DFT results

DFT-PBEsol predicts that zinc-blende AlP (space group F-43m) has a Hill-averaged Poisson ratio of 0.275, an empirical Vickers hardness estimate of 6.944 GPa, a polycrystalline longitudinal elastic wave velocity vl of 7.933 km s⁻¹, a transverse wave speed cT in a polycrystalline solid of 4.419 km s⁻¹ and a Debye temperature from elastic constants of 535.9 K. Measurements on it find a Vickers hardness of 9.4 GPa (zincblende) and a Debye temperature of 687 K (300 K).
DFT-PBEsol predicts that PbCdSe2 (space group P-4m2, No. 115) (remark: doubtful) has an average high-frequency dielectric constant of 8.110 and a polarization-averaged long-wavelength refractive index of 2.848.
PET-OMAD-S (machine-learned potential) gives YPt2Sn (space group Fm-3m) a single-crystal elastic constant C11 of 143.7 GPa, a single-crystal elastic constant C12 of 124.4 GPa and a single-crystal elastic constant C44 of -25.35 GPa.
revPBE gives InScN2 (space group P-4m2) a directionally averaged hole effective mass (harmonic mean) of 1.186 m₀, a G_Hill of 43.00 GPa, a VRH Young's modulus of 115.3 GPa, a single-crystal elastic constant C11 of 203.3 GPa and a single-crystal elastic constant C12 of 59.28 GPa.
DFT (LDA) predicts that GaSb (2 GPa) has a calculated Eg^dir of 0.311 eV. Experimentally, GaSb (zinc blende, F-43m) at ambient pressure has a band gap of 0.72 eV (300 K, optical absorption).
DFT-PBEsol predicts that InN (+4.5% biaxial strain parallel to (0001)) has a single-crystal elastic constant C44 of 54.78 GPa, an energy difference ΔE with respect to the unstrained lattice of 43.48 meV/atom, a mean in-plane normal stress in the tension-positive convention of 9.645 GPa, a Hill-averaged Poisson ratio of 0.281, a polycrystalline longitudinal elastic wave velocity vl of 5.096 km s⁻¹ and a transverse wave speed cT in a polycrystalline solid of 2.813 km s⁻¹. Measurements on InN (P63mc) find a C44 of 55 GPa (film, grazing-incidence inelastic x-ray scattering).
DFT-PBEsol gives ZnSiN2 (space group R3m, No. 160) (+3% biaxial strain parallel to (11-20)) an a-axis length of 3.112 Å, a lattice constant c of 15.94 Å, a density of 4.634 g/cc, an average nearest-neighbor distance ⟨dNN⟩ of 1.790 Å, a distance from nitrogen to the closest atom in its first coordination shell of 1.668 Å and a distance from nitrogen to the furthest atom in its first coordination sphere of 2.185 Å.
DFT-PBEsol gives wurtzite CdS (space group P63mc) (at 1 GPa) an a-axis length of 4.109 Å, a lattice constant c of 6.688 Å, a density of 4.906 g/cc, an average nearest-neighbor distance ⟨dNN⟩ of 2.512 Å, a distance from sulfur to the closest atom in its first coordination shell of 2.512 Å and a distance from sulfur to the furthest atom in its first coordination sphere of 2.518 Å. Experimentally, CdS (P63mc) at ambient pressure has a = 5.83 Å. Experimentally, CdS (hexagonal, P63mc) at ambient pressure has a density of 4.8 g/cm³.
PET-OMAD-S (machine-learned potential) gives LiKI2 (space group P4/mmm, No. 123) (remark: doubtful: the cell and its end members may not have kept one structure) a formation energy referenced to the Fm-3m phases of KI and LiI of 100.9 meV/atom.
PBE0 predicts that GaAlSb2 (space group P-4m2) (+2.25% biaxial strain in the (001) plane, other dimensions held) (remark: doubtful) has a calculated electronic band gap of 1.42 eV.
DFT-PBEsol predicts that β-AlCo has a single-crystal elastic constant C44 of 155.0 GPa, a Hill-averaged Poisson ratio of 0.246, a polycrystalline longitudinal elastic wave velocity vl of 7.481 km s⁻¹, a transverse wave speed cT in a polycrystalline solid of 4.342 km s⁻¹ and a Debye temperature from elastic constants of 640.8 K. Experimentally, AlCo (Pm-3m) has a Debye temperature of 630 K (calorimetric, adiabatic low-temperature calorimetry).
GW (G₀W₀@PBE) predicts that NaCl-type BaSe has a calculated electronic band gap of 3.03 eV. Experiment gives it a band gap of 3.7 eV.